Simulation summary

According to HSE06, rocksalt lead monoselenide (remark: without LO-TO splitting) has a highest phonon wavenumber at q = 0 (without LO–TO splitting) of 28 cm⁻¹. Experimentally, PbSe (Fm-3m) has a zone-centre TO phonon of 44 cm⁻¹ (300 K). At the PBEsol level, LiVOsSi in F-43m (remark: without LO-TO splitting) shows a highest phonon wavenumber at q = 0 (without LO–TO splitting) of 500 cm⁻¹. At the r2SCAN level, ScMn5 in F-43m (remark: not the ground state; doubtful; without LO-TO splitting) shows a highest phonon wavenumber at q = 0 (without LO–TO splitting) of 354 cm⁻¹. At the PBEsol level, Na3LiSr2O4 in Cm (biaxially strained by -2% in the (100) plane) (remark: without LO-TO splitting) shows a highest phonon wavenumber at q = 0 (without LO–TO splitting) of 481 cm⁻¹. At the PBEsol level, La2PtCuP2 in P-6m2 (remark: without LO-TO splitting) shows a highest phonon wavenumber at q = 0 (without LO–TO splitting) of 320 cm⁻¹. At the r2SCAN+D3(BJ) level, 3R-molybdenum(IV) sulfide (under +1.2% shear between [1-100] and [0001]) (remark: without LO-TO splitting) shows a highest phonon wavenumber at q = 0 (without LO–TO splitting) of 471 cm⁻¹. As measured, unstrained MoS2 (P63/mmc) has a highest zone-centre phonon of 470 cm⁻¹ (300 K, infrared reflectivity). At the r2SCAN level, YSc2InN4 in I4/mmm (remark: without LO-TO splitting) shows a highest phonon wavenumber at q = 0 (without LO–TO splitting) of 541 cm⁻¹. At the LDA level, LaTeF in P-6m2 (remark: without LO-TO splitting) shows a highest phonon wavenumber at q = 0 (without LO–TO splitting) of 277 cm⁻¹. According to MACE-MPA-0 (machine-learned potential), Au3AgZn2 in P4/mmm (lattice fixed to that of Au3AgCu2) (remark: without LO-TO splitting) has a highest phonon wavenumber at q = 0 (without LO–TO splitting) of 172 cm⁻¹. According to PBEsol, Rb3SO4F in P-43m (remark: without LO-TO splitting) has a highest phonon wavenumber at q = 0 (without LO–TO splitting) of 1048 cm⁻¹. According to WC, zinc telluride in P6422 (uniaxial strain ∥ [0001]: +1.5%) (remark: without LO-TO splitting) has a highest phonon wavenumber at q = 0 (without LO–TO splitting) of 197 cm⁻¹. As measured, unstrained ZnTe (zinc blende, F-43m) has a highest zone-centre phonon of 177 cm⁻¹ (single crystal, 300 K, off-resonance Raman). According to PBEsol, Ru5Rh3 in Amm2 (remark: without LO-TO splitting) has a highest phonon wavenumber at q = 0 (without LO–TO splitting) of 253 cm⁻¹. According to HSE06, W3Cr5 in P4/mmm (remark: without LO-TO splitting) has a highest phonon wavenumber at q = 0 (without LO–TO splitting) of 374 cm⁻¹. At the r2SCAN level, MgCu2SiS4 in I-42m (remark: without LO-TO splitting) shows a highest phonon wavenumber at q = 0 (without LO–TO splitting) of 503 cm⁻¹. At the r2SCAN level, yttrium monoaluminate in R32 (remark: without LO-TO splitting) shows a highest phonon wavenumber at q = 0 (without LO–TO splitting) of 716 cm⁻¹. At the HSE06+D3(BJ) level, niobium(IV) sulfide in R-3m (biaxially strained by -1% in the (0001) plane) (remark: without LO-TO splitting) shows a highest phonon wavenumber at q = 0 (without LO–TO splitting) of 442 cm⁻¹. In the lab, unstrained NbS2 (3-layer polytype, R3m) shows a highest zone-centre phonon of 450 cm⁻¹ (Raman spectroscopy). According to r2SCAN, CuVO3 in Cm (remark: without LO-TO splitting) has a highest phonon wavenumber at q = 0 (without LO–TO splitting) of 957 cm⁻¹. At the PET-OMat-S (machine-learned potential) level, Zr4PdZn in P4/mmm (remark: without LO-TO splitting) shows a highest phonon wavenumber at q = 0 (without LO–TO splitting) of 203 cm⁻¹. According to r2SCAN, purple plague (AuAl2) in Fm-3m (-1.5% biaxial strain in the (111) plane) (remark: without LO-TO splitting) has a highest phonon wavenumber at q = 0 (without LO–TO splitting) of 274 cm⁻¹. At the SevenNet-0 (machine-learned potential) level, GaAl3P2Bi2 in R3m (remark: without LO-TO splitting) shows a highest phonon wavenumber at q = 0 (without LO–TO splitting) of 427 cm⁻¹. According to r2SCAN, Al5PAs2Sb2 in Imm2 (remark: without LO-TO splitting) has a highest phonon wavenumber at q = 0 (without LO–TO splitting) of 409 cm⁻¹. According to PET-MAD-S 1.6 (machine-learned potential), ZrTaSi in I4/mmm (under +1.5% shear between [001] and [100]) (remark: without LO-TO splitting) has a highest phonon wavenumber at q = 0 (without LO–TO splitting) of 329 cm⁻¹. At the CHGNet 0.3.0 (machine-learned potential) level, ZnRhF6 in R-3 (remark: without LO-TO splitting) shows a highest phonon wavenumber at q = 0 (without LO–TO splitting) of 549 cm⁻¹. According to r2SCAN+D3(BJ), SrSb2Sc2O7 in R32 (remark: without LO-TO splitting) has a highest phonon wavenumber at q = 0 (without LO–TO splitting) of 820 cm⁻¹.